Computed values

δ-CsPbI3 / HSE06 / average volume per atom 47.1 Å³ per atom [experiment: volume 44.39 Å³/atom (293 K, diffraction)]
CsYHgSe3 (space group Cmcm, orthorhombic) / r²SCANh / enthalpy of formation -1.50 eV/atom
cubic FeS2 / r²SCAN, Reuss's bound at 300 K / bulk modulus 149 GPa [experiment: bulk modulus 147.4 GPa (pyrite, adiabatic)]
B1 LaS / B3LYP / G_iso 38.0 GPa / aggregate Young's modulus 98.2 GPa / aggregate Poisson's ratio 0.292 / elastic stiffness constant C11 176 GPa / elastic stiffness constant C12 29.8 GPa / elastic stiffness constant C13 29.8 GPa
CoBr2 (space group P-3m1, trigonal) / PBE0 / Co spin moment 2.68 μB [experiment: ordered moment 2.86 μB (for Co, 4.2 K)]
Na2ZnGe2Se6 (space group I4/mcm, tetragonal) / r²SCAN / unit cell dimension a 7.853 angstrom / c 18.868 angstrom [experiment: a = 7.757, c = 18.734 Å (293 K, diffraction)]
zinc-blende CdSe (space group F-43m) / LDA / bulk modulus 58 GPa [experiment: CdSe (P63mc): bulk modulus 55 GPa]
tetragonal LaOCl (space group P4/nmm), on the r2SCAN structure / CAM-B3LYP / calculated energy gap 8.84 eV
cubic SrTiO3 (space group Pm-3m, cubic) / B3LYP / enthalpy of formation -3.43 eV/atom [experiment: formation enthalpy -1672.4 kJ/mol (298 K)]
SrFe2As2 (space group I4/mmm, tetragonal) / revPBE (remark: the same as without the splitting, since it is a metal in revPBE) / highest zone-center phonon frequency with LO-TO splitting 263 cm-1
chalcopyrite CuGaS2 / RPBE (remark: the highest polar mode's) / TO phonon frequency at Γ 326 cm-1
shandite Co3Sn2S2 / B3LYP / unit cell dimension a 5.614 angstrom / c 13.535 angstrom [experiment: a = 5.359 Å (rhombohedral, 110 K)]
α-USi2 / vdW-DF2 / average volume per atom 19.9 Å³ per atom [experiment: volume 18.14 Å³/atom (diffraction)]
cubic BaTiO3 / HSEsol / calculated energy gap 3.27 eV [experiment: band gap 3.41 eV (thermal gap from high-temperature equilibrium conductivity (above 600 C), conductivity minimum vs PO2)]
skutterudite CoP3 / MS2 / elastic stiffness constant C33 338 GPa / elastic stiffness constant C44 126 GPa / elastic stiffness constant C66 126 GPa
BiMn2O5 (space group Pbam), on the r2SCAN+U structure / HSE06 (remark: on the structure from r²SCAN+U) / electronic part of the relative permittivity (εel) 6.48
defect chalcopyrite CdGa2S4 (space group I-4, tetragonal), on the r2SCAN structure / r²SCAN0 / calculated energy gap 4.28 eV [experiment: band gap 3.4 eV (indirect, optical absorption)]
LaOs4Sb12 (space group Im-3, cubic) / optB86b-vdW / longitudinal elastic wave velocity 4.33 km s⁻¹ / vT 2.41 km s⁻¹ / Debye temperature (ΘD) 273 K [experiment: Debye temperature 270 K (single crystal, calorimetric, relaxation calorimetry)]
T1-Mo5Si3 / PBE0 / enthalpy of formation -0.41 eV/atom [experiment: formation enthalpy -285 kJ/mol, or -0.369 eV/atom (298 K)]
Yb (space group Fm-3m, cubic) / MS2 / longitudinal elastic wave velocity 2.06 km s⁻¹ / vT 1.11 km s⁻¹ / Debye temperature (ΘD) 98.9 K [experiment: Yb (fcc, Fm-3m): longitudinal speed of sound 1820 m/s; Yb (α, P63/mmc): Debye temperature 117.6 K (calorimetric, value at 0 K)]
monoclinic SrCrO4 / r²SCAN+D4 / enthalpy of formation -2.59 eV/atom [experiment: formation enthalpy -1435 kJ/mol, or -2.479 eV/atom (monoclinic)]
Magnéli phase V4O7 / MS2 / average volume per atom 10.1 Å³ per atom [experiment: volume 9.82 Å³/atom (diffraction)]
ThO2 (space group Fm-3m) / optB88-vdW / bulk modulus 193 GPa [experiment: bulk modulus 193 GPa (fluorite, single crystal, from stiffness constants)]
Nb3Ir (space group Pm-3n) / r²SCAN+rVV10 / enthalpy of formation -0.48 eV/atom